DFT results

Calculations on a 2D sheet of Bi2AlSbTe6 with HSE03 yield a calculated minimum direct energy gap of 1.116 eV. With PBE, we obtain for half-Heusler TiNiSi a CBM effective mass of 0.90 mₑ. With LDA, we obtain for Co3Pd (space group P4/mmm) (remark: doubtful: it includes the strain energy of another functional's geometry) a formation energy per atom of 0.08 eV per atom. Calculations on CsCl-type VFe with PBEsol yield a bulk modulus of 229 GPa. Experimentally, it has a bulk modulus of 176 GPa (ultrasonic pulse-echo).